Computed values

crystal, symmetry, case, functional, result, lab value
BiLi7O6, "R3, #146", "F substituting for O (5-fold site), on 1 of 12 sublattice sites", DFT-PBEsol, cell length a 5.640 angstrom; lattice constant c 15.53 angstrom; ⟨d⟩ from the doped site to its 5 NNs 2.084 angstrom; relative change in mean atomic volume 3.662 %, -
HgZn4S5, R3m, "Cl substituting for S (site 3 of 5), 20% Cl", DFT-PBEsol, cell length a 3.867 angstrom; lattice constant c 49.89 angstrom; ⟨d⟩ from the doped site to its 4 NNs 2.571 angstrom; relative change in mean atomic volume 5.754 %, -
GaInS2, "P-6m2, #187", "Mg substituting for In, on 1 of 8 sublattice sites", PBE+D3(BJ), cell length a 3.746 angstrom; lattice constant c 15.46 angstrom; ⟨d⟩ from the doped site to its 4 NNs 2.520 angstrom; relative change in mean atomic volume -1.185 %, -
1T-TiTe2, "P-3m1, #164", -, PBE+D3(BJ), cell length a 3.697 angstrom; lattice constant c 6.373 angstrom, a = 3.757 Å (CdI2 type)
Ti3HfN4, "Cmmm, #65", "Zr substituting for Ti (site 2 of 2), biaxially strained by +1% in the (001) plane ({110} in cubic notation), 16.7% replaced by zirconium", DFT-PBEsol, cell length a 6.115 angstrom; b 8.665 angstrom; lattice constant c 3.079 angstrom; ⟨d⟩ from the doped site to its 6 NNs 2.186 angstrom; relative change in mean atomic volume 1.963 %, -
AlInScN3, "I4mm, #107", -, DFT-PBE, cell length a 3.185 angstrom; lattice constant c 13.27 angstrom; calculated density 5.645 g/cm³; mean distance to the closest neighbouring atom 2.088 angstrom; mean separation ⟨d⟩ between indium and its 6 closest neighbors 2.272 angstrom, -
MoW3Se6Te2, "P3m1, #156", "Nb substituting for W (site 1 of 3), on 1 of 9 sublattice sites", rev-vdW-DF2, cell length a 3.375 angstrom; lattice constant c 26.53 angstrom; ⟨d⟩ from the doped site to its 6 NNs 2.666 angstrom; relative change in mean atomic volume 0.411 %, -
Al2Ni, "P-3m1, #164", -, DFT-PBEsol, cell length a 2.781 angstrom; lattice constant c 6.053 angstrom; calculated density 4.614 g/cm³; mean distance to the closest neighbouring atom 2.453 angstrom; minimum interatomic distance 2.453 angstrom, -
ZnHgSTe, "P3m1, #156", -, DFT-PBEsol, cell length a 4.228 angstrom; lattice constant c 13.78 angstrom, -
MnMg, "Pm-3m, #221", -, DFT (r2SCAN), cell length a 3.282 angstrom, -
SbI3Cl8, "P-1, #2", -, PBE+D3(BJ), cell length a 7.086 angstrom; b 7.114 angstrom; lattice constant c 7.686 angstrom; calculated density 3.429 g/cm³; mean distance to the closest neighbouring atom 2.444 angstrom; mean Cl NN distance 2.410 angstrom, "a = 7.09 Å (single crystal, single-crystal X-ray diffraction, on the paper's own axes)"
rutile IrO2, -, "Sb substituting for Ir, 12.5% Sb doping", DFT-PBEsol, cell length a 4.514 angstrom; lattice constant c 3.166 angstrom; ⟨d⟩ from the doped site to its 6 NNs 2.010 angstrom; relative change in mean atomic volume 1.875 %, -
Ti3ZrSi3Ge, "Pm, #6", -, DFT-PBE, cell length a 5.129 angstrom; b 3.716 angstrom; lattice constant c 6.717 angstrom, -
GeSi3, "R-3, #148", "As substituting for Ge, on 1 of 8 sublattice sites", DFT-PBE, cell length a 9.582 angstrom; lattice constant c 5.827 angstrom; ⟨d⟩ from the doped site to its 4 NNs 2.499 angstrom; relative change in mean atomic volume 0.045 %, -
WSiC2, "P3m1, #156", "P substituting for C (next to 3 Si and 1 W), 6.25% P doping", DFT-PBEsol, cell length a 3.127 angstrom; lattice constant c 11.15 angstrom; ⟨d⟩ from the doped site to its 4 NNs 2.247 angstrom; relative change in mean atomic volume 2.848 %, -
Al4GaInP4As2, "C2, #5", "S substituting for As, on 1 of 6 sublattice sites", DFT (r2SCAN), cell length a 5.603 angstrom; b 16.77 angstrom; lattice constant c 5.595 angstrom; ⟨d⟩ from the doped site to its 4 NNs 2.495 angstrom; relative change in mean atomic volume -0.670 %, -
PbMgO2, "P4mm, #99", -, rev-vdW-DF2, cell length a 3.996 angstrom; lattice constant c 13.50 angstrom; calculated density 6.089 g/cm³; mean distance to the closest neighbouring atom 2.146 angstrom; mean interlayer distance 13.50 angstrom, -
Ni3Si, "P4/mmm, #123", "Sb substituting for Si, doped with 25% antimony and biaxially strained by +2% in the (001) plane", DFT-PBEsol, cell length a 3.530 angstrom; lattice constant c 3.507 angstrom; ⟨d⟩ from the doped site to its 12 NNs 2.549 angstrom; relative change in mean atomic volume 3.505 %, -
AlNi4La, "P-6m2, #187", -, DFT-PBEsol, cell length a 5.114 angstrom; lattice constant c 3.829 angstrom, -
SiGe5N8, "I-4, #82", "Ga substituting for Ge (site 2 of 2), 20% Ga doping", DFT-PBE, cell length a 6.841 angstrom; lattice constant c 6.869 angstrom; ⟨d⟩ from the doped site to its 4 NNs 1.895 angstrom; relative change in mean atomic volume 1.822 %, -
Pb6SSe5, C2/m, -, DFT-PBE, cell length a 22.72 angstrom; b 4.372 angstrom; lattice constant c 7.574 angstrom; conventional unit cell angle β 109.5 °, -
SnSiGe2, "P3m1, #156", -, DFT-PBEsol, cell length a 4.126 angstrom; lattice constant c 20.23 angstrom, -
MoWS2Te2, "P-6m2, #187", "Bi substituting for Te, on 1 of 8 sublattice sites", rev-vdW-DF2, cell length a 3.313 angstrom; lattice constant c 13.46 angstrom; ⟨d⟩ from the doped site to its 3 NNs 2.874 angstrom; relative change in mean atomic volume -0.079 %, -
TaZrBa2O6, "Cmmm, #65", "Sr substituting for Ba, on 1 of 6 sublattice sites", DFT (r2SCAN), cell length a 5.855 angstrom; b 5.858 angstrom; lattice constant c 8.289 angstrom; ⟨d⟩ from the doped site to its 12 NNs 2.904 angstrom; relative change in mean atomic volume -0.686 %, -
PdPtGeSi, "P2_1/m, #11", "Cu substituting for Pt, 25% Cu doping", DFT-PBE, cell length a 5.668 angstrom; b 3.617 angstrom; lattice constant c 6.199 angstrom; ⟨d⟩ from the doped site to its 10 NNs 2.717 angstrom; relative change in mean atomic volume -0.791 %, -
B3 HfN, -, "Mo substituting for Hf, on 1 of 16 sublattice sites", DFT-PBE, cell length a 4.895 angstrom; ⟨d⟩ from the doped site to its 4 NNs 2.169 angstrom; relative change in mean atomic volume -0.779 %, -
LiCuO, I4/mmm, -, DFT-PBE, cell length a 8.512 angstrom; lattice constant c 3.872 angstrom, "a = 8.514, c = 3.809 Å (diffraction)"
ilmenite NaSbO3, "R-3, #148", -, DFT (r2SCAN), cell length a 5.310 angstrom; lattice constant c 15.86 angstrom; calculated density 4.959 g/cm³; mean distance to the closest neighbouring atom 2.050 angstrom; minimum interatomic distance 1.985 angstrom, "a = 5.33, c = 15.98 Å (E2_2 (ilmenite type)), density = 4.8 g/cm³ (powder, commercial grade, about 95% pure)"
AlPO4, "I-4, #82", "B substituting for Al, on 1 of 5 sublattice sites", DFT-PBEsol, cell length a 4.875 angstrom; lattice constant c 7.234 angstrom; ⟨d⟩ from the doped site to its 4 NNs 1.466 angstrom; relative change in mean atomic volume -9.174 %, -
ZnSiN2, "R3m, #160", "Li substituting for Zn, (0001) biaxial strain ε∥ = +0.8% (ordered-cell indexing), 1 of 7 sublattice sites", PBE+D3(BJ), cell length a 3.084 angstrom; lattice constant c 15.48 angstrom; ⟨d⟩ from the doped site to its 4 NNs 1.951 angstrom; relative change in mean atomic volume -0.131 %, -
GaB2As3, "P3m1, #156", -, DFT (r2SCAN), cell length a 3.563 angstrom; lattice constant c 18.01 angstrom, -
SnPbBr2I2, "R3m, #160", -, PBE+D3(BJ), cell length a 4.440 angstrom; lattice constant c 39.85 angstrom, -